Calculated properties

Q: What does rev-vdW-DF2 give for Ag3Cl4F2 (space group Imm2, no. 44)?
A: The volume is 21.7 Å³/atom.

Task: estimate the EAM (force field) result for intermetallic Pt5PdCu6 (space group P2/m, no. 10).
Answer: volume 12.8 Å³/atom

Q: What does HSE give for yttrium ruthenium lead silicide (YRuPbSi) (space group P2_1/m, no. 11)?
A: The volume is 20.7 Å³/atom.

Q: What does GAM give for intermetallic La2PdRh (space group Pm, no. 6) (remark: doubtful: it relaxed to a cell whose proportions differ from the given one's by over 8%)?
A: The volume is 26.0 Å³/atom.

Q: What does DFT-LDA give for Ga4TeSe2S (space group Pm, no. 6)?
A: The volume is 24.7 Å³/atom.

Task: estimate the r²SCAN result for HgZn4S3Te2 (space group R3m).
Answer: volume 24.4 Å³/atom

Task: estimate the r2SCAN+rVV10 result for thallium aluminum fluoride (Tl2AlF5) (space group I4mm, no. 107).
Answer: volume 18.2 Å³/atom
As measured, Tl2AlF5 (Cmcm) has a volume of 19.32 Å³/atom (diffraction).

Q: What does MACE-MPA-0 (machine-learned potential) give for intermetallic Hf4MnRh3 (space group P4/mmm, no. 123)?
A: The volume is 17.0 Å³/atom.

Q: What does rev-vdW-DF2 give for ZrCl2Br2 (space group P2/c, no. 13)?
A: The volume is 30.1 Å³/atom.

Q: What does GGA-PBEsol give for intermetallic Sr7CaMg2Zn6 (space group Fmm2, no. 42)?
A: The volume is 29.0 Å³/atom.

Q: What does GGA-PBEsol give for palladium nickel fluoride (PdNiF6) (space group R-3, no. 148)?
A: The volume is 11.7 Å³/atom.

Q: What does GGA-PBEsol give for rubidium silver sulfide (RbAgS3) (space group C2/c, no. 15)?
A: The volume is 25.7 Å³/atom.

Task: estimate the PET-OMAD-S (machine-learned potential) result for intermetallic ZrAgAl (space group P-62m, no. 189).
Answer: volume 18.3 Å³/atom

Q: What does HSE give for intermetallic Co5Ga (space group C2/m, no. 12)?
A: The volume is 12.1 Å³/atom.

Q: What does GGA-PBEsol give for Tl2LiAgIBrCl2 (space group Pmm2, no. 25)?
A: The volume is 28.5 Å³/atom.

Q: What does GGA-PBEsol give for ordered Hf0.75Ti0.25Mo2 (space group P-4m2, no. 115)?
A: The volume is 17.3 Å³/atom.

Task: estimate the PET-OMAD-S (machine-learned potential) result for thallium cadmium bromide (TlCdBr3) (space group Pnma, no. 62).
Answer: volume 29.1 Å³/atom
Experiment gives it a volume of 29.86 Å³/atom (diffraction).

Q: What does r²SCAN give for CaH2F4 (space group Fddd, no. 70)?
A: The volume is 10.5 Å³/atom.

Task: estimate the GGA-PBEsol result for Li6AgPdGa4Al6 (space group P-62m).
Answer: volume 15.5 Å³/atom

Q: What does GGA-PBEsol give for intermetallic Ti2CuNiAl10 (space group Pm, no. 6)?
A: The volume is 15.3 Å³/atom.

Q: What does r2SCAN+rVV10 give for intermetallic TiMo4 (space group R-3m, no. 166)?
A: The volume is 15.5 Å³/atom.

Task: estimate the SevenNet-0+D3(BJ) (machine-learned potential) result for strontium silver zirconium sulfide (Sr2Ag2ZrS5) (space group C2/m, no. 12).
Answer: volume 21.8 Å³/atom

Q: What does MACE-MPA-0 (machine-learned potential) give for HoAgTe2 (space group P-421m)?
A: The volume is 29.5 Å³/atom.

Task: estimate the GGA-PBEsol result for NbCuSn (space group Pnma).
Answer: volume 16.8 Å³/atom